When Zn₅MgTe₆ (R3) is calculated with SevenNet-0 (machine-learned potential), the bulk modulus is 41 GPa.

We ran GGA-PBEsol on AlCuTi (I4mm) (constrained to the NiCuAl lattice) and found that its bulk modulus is 261 GPa.

When niobium phosphide (NbP) (I4₁md) is calculated with r²SCAN, the bulk modulus is 195 GPa. In experiments on NbP (I41md), the bulk modulus is 207 GPa (synchrotron XRD in a diamond anvil cell).

We ran PET-OMat-S (machine-learned potential) on TiFe₂PbO₆ (R3) and found that its bulk modulus is 145 GPa.

We ran LDA on BiK₆As (P4/mmm) and found that its bulk modulus is 18 GPa.

We ran PW91 on layered hexagonal aluminum nitride (external pressure of 10 GPa) and found that its bulk modulus is 249 GPa. When AlN (P63mc) at ambient pressure is measured, the bulk modulus is 201 GPa (ceramic, hot pressed, 1% porosity).

When palladium (Pd) is calculated with EAM (force field), the bulk modulus is 195 GPa. In the lab, it shows a bulk modulus of 193.1 GPa (fcc, 298 K, derived from single-crystal elastic constants).

We ran MACE-MPA-0 (machine-learned potential) on ordered Ga₀.₅Al₀.₁₂₅In₀.₃₇₅As (R3m) and found that its bulk modulus is 57 GPa.